Computed values

tetragonal RhIn₂ (space group I4/mcm) by PBEsol -> volume 19.5 Å³/atom
SnGe2Si3N8 (space group Cc) by r2SCAN -> volume 12.0 Å³/atom
rhombohedral Pt₃Cu₄ (space group R3) by EAM (force field) -> volume 12.5 Å³/atom
Ca2Zn2PS2Cl (space group Imm2) by r2SCAN -> volume 21.6 Å³/atom
monoclinic ordered SrPb₂Te₀.₅Se₂.₅ (space group C2/m) by HSE06 -> volume 30.9 Å³/atom
SrO2 (space group Cmcm) by HSE06 -> volume 17.4 Å³/atom; vs experimental value: SrO2 (I4/mmm): volume = 13.76 Å³/atom (diffraction)
orthorhombic ordered CaPdAl₂Si₀.₅Ge₀.₅ (space group Amm2) by LAK -> volume 19.0 Å³/atom
monoclinic La₂Pd₂Pt₄Ga (space group C2) by r2SCAN -> volume 19.1 Å³/atom
monoclinic NbMoS₄ (space group Cm) by rev-vdW-DF2 -> volume 18.4 Å³/atom
hexagonal Hf₂MnO₃ (space group P-62c) by r²SCAN+rVV10 -> volume 12.0 Å³/atom
monoclinic BaCuCrS₃ (space group P2₁/m) by SevenNet-0 (machine-learned potential) -> volume 20.7 Å³/atom
Co3Ge2 (space group C2/m) by r2SCAN -> volume 12.5 Å³/atom
tetragonal Cr₁₂FeRu₂ (space group I4/m) by PET-OMat-S (machine-learned potential) -> volume 11.8 Å³/atom
monoclinic ordered MoSe₁.₆Te₀.₄ (space group Cm) by r²SCAN+D3(BJ) -> volume 21.6 Å³/atom
monoclinic La₂YGa₃N₆ (space group C2) by r2SCAN -> volume 14.7 Å³/atom
triclinic ordered KSbS₀.₅Se₁.₅ (space group P1) by PBEsol -> volume 31.2 Å³/atom
tetragonal YMn₂Ge₂ (space group I4/mmm) by PBEsol -> volume 16.1 Å³/atom
tetragonal FeIr₂Ni (space group I-4m2) by PBEsol -> volume 12.4 Å³/atom
orthorhombic ZrTa₅NiGe₂ (space group Amm2) by PET-OMat-S (machine-learned potential) -> volume 17.2 Å³/atom
monoclinic Y₄SiPTe₂ (space group P2/m) by PBEsol -> volume 25.6 Å³/atom
orthorhombic ZnSnAsSb (space group I2₁2₁2₁) by r2SCAN -> volume 28.4 Å³/atom
Ta2Ru (space group Fmmm) by optB86b-vdW -> volume 16.5 Å³/atom
CaVGe3 (space group P63/mmc) by PBEsol -> volume 18.2 Å³/atom
monoclinic ordered As₂Te₀.₅S₂.₅ (space group Cm) by HSE06+D3 -> volume 23.1 Å³/atom